DFT results

When Zn5SeTe4 [Cm] is calculated with PBEsol, the atomic volume is 27 A^3/atom.
In the lab, CuGaSe2 (I-42d) shows a formation enthalpy of -316.6 kJ/mol, or -0.8203 eV/atom. We ran SCAN on CuGaSe2 [Ibam] (remark: doubtful: it includes the strain energy of another functional's geometry) and found that its formation energy per atom is -0.4 eV per atom.
We ran PBEsol on In2Pd [I4/mcm] and found that its atomic volume is 20 A^3/atom.
When unstrained Mn3Sn (P63/mmc) is measured, the ordered moment is 3 μB (for Mn, by neutron diffraction). When Mn3Sn [P6_3/mmc] (sheared by +2.4% between the [0001] and [1-100] axes) is calculated with r2SCAN, the DOS near E_F (about ±0.2 eV) is 0.794 states/eV per atom, the spin polarization near E_F is -53.54 % and the maximum spin magnetic moment on a single atom is 3.826 μ_B.
We ran PBEsol on Ag5Pd4 [C2/m] (ε_biax = +1.5% in the (001) plane, all other strains zero) and found that its DOS near E_F (about ±0.2 eV) is 0.371 states/eV per atom, its elastic strain energy is 7.028 meV atom⁻¹ and its mean in-plane stress (negative in compression) is 4.621 GPa.
When Ga3Ge2RuSc3 [P-62m] is calculated with MACE-MPA-0 (machine-learned potential), the atomic volume is 18 A^3/atom.
Experimentally, unstrained LaNi (Cmcm) has a band gap of 0 eV (a metal, no gap). We ran r2SCAN on LaNi [Cmcm] ((001)-plane biaxial strain: -1%) and found that its theoretical bandgap energy is 0.0 eV.
We ran MACE-MPA-0 (machine-learned potential) on Al4As4TeZn [R3m] (lattice fixed to that of ZnAl4As4Se) and found that its bulk modulus K is 89 GPa.
When In2IrMg4Ni [P-6m2] (lattice fixed to that of Mg4IrPtIn2) is calculated with PBEsol, the DOS near E_F (about ±0.2 eV) is 0.553 states/eV per atom, the Hill-averaged shear modulus G_H is 27.19 GPa, the Young's modulus (Voigt–Reuss–Hill average) is 72.43 GPa, the elastic stiffness coefficient c11 is 127.0 GPa, the elastic stiffness coefficient c12 is 80.83 GPa and the elastic stiffness coefficient c13 is 31.57 GPa.
We ran PBEsol on AsBa2Cu2F2Sb [P4mm] and found that its atomic volume is 21 A^3/atom.
We ran SOGGA on FeHHf [Pmma] and found that its magnetization M is 0.3 μB per atom.
We ran rev-vdW-DF2 on H2O3Sn2 [R-3] (remark: doubtful: two programs disagree under rev-vdW-DF2) and found that its hole effective mass (harmonic mean over directions) is 1.534 m0.
When CuMo [Pnma] is calculated with HISS, the theoretical bandgap energy is 0.0 eV.
We ran PBEsol on CuMgMo2O8 [P2] and found that its formation energy per atom is -2.0 eV per atom.
When Br2SSr2 [R-3m] is calculated with rev-vdW-DF2 (remark: without LO-TO splitting), the highest optical phonon frequency at Γ is 228 cm^-1.
When Pb2SSnSrTe3 [Pm] (uniaxial strain ε = -2% along [100]) is calculated with HSE06, the largest S–ligand distance in the first coordination shell is 3.040 Å and the average transverse strain is 0.650 %.
When CoGe2NiPt2 [P-4m2] (lattice fixed to that of Pt2NiPdGe2) is calculated with PBEsol, the DOS near E_F (about ±0.2 eV) is 0.496 states/eV per atom.
We ran evGW@r²SCAN on S [P3221] (+3% biaxial strain in the (11-20) plane) and found that its theoretical minimum direct energy gap is 4.475 eV.
We ran EAM (force field) on Al3Co2Fe3 [R3m] and found that its lowest ω_opt(Γ) (< 0 if imaginary) is 127.9 cm^-1.
When MoNb2O6 [P-31m] (P-31m ordering, 33% unlike pairs) is calculated with PBEsol, the atomic volume is 11 A^3/atom.
We ran HSE06 on Ge2NiY6 [P-62m] ((10-10)-plane biaxial strain: -1%) and found that its theoretical bandgap energy is 0.0 eV.
When BaK2O7Ta2 [I4/mmm] is calculated with SevenNet-0 (machine-learned potential), the bulk modulus K is 94 GPa.
We ran PBEsol on Sc8AsP3Sb4 [I4/mmm] and found that its atomic volume is 22 A^3/atom.
When PbSe3SnZn [P3m1] is calculated with PBEsol, the theoretical density is 7.195 g cm⁻³, the avg. NN distance r_NN is 2.831 Å, the a-axis lattice constant is 4.070 Å, the c lattice constant is 10.11 Å and the ⟨d⟩ from the Pb site to its 6 NNs is 3.031 Å.
We ran r2SCAN on CaCs2S4Zn2 [C2/m] and found that its bulk modulus K is 32 GPa.
We ran r2SCAN on Hf2ZrO [Cc] (+0.5% biaxial strain in the (001) plane) and found that its DOS near E_F (about ±0.2 eV) is 0.307 states/eV per atom, its elastic strain energy is 0.796 meV atom⁻¹ and its mean in-plane stress (negative in compression) is 1.427 GPa.
In the lab, unstrained CaCuO2 (P4/mmm) shows a band gap of 1.5 eV. When CaCuO2 [Cmmm] (+1.5% uniaxial strain along [001]) is calculated with TM, the theoretical bandgap energy is 0.0 eV.
When TaCoSi [Pnma] is calculated with PBEsol, the theoretical bandgap energy is 0.0 eV.
When BCTaW2 [Pmc2_1] is calculated with MACE-MPA-0 (machine-learned potential) (remark: without LO-TO splitting), the highest optical phonon frequency at Γ is 531 cm^-1.
When Pt2FeNi2Si2 [C2/m] (spins 120° spiral) is calculated with PBEsol (remark: doubtful), the relative energy ΔE (FM start = 0) is 20.75 meV per Fe atom.
When AuF6P [Fm-3m] is calculated with SevenNet-l3i5 (machine-learned potential), the lowest ω_opt(Γ) (< 0 if imaginary) is -52.85 cm^-1.
When MoNbS8Zr2 [Imm2] is calculated with r²SCAN+D3(BJ), the atomic volume is 21 A^3/atom.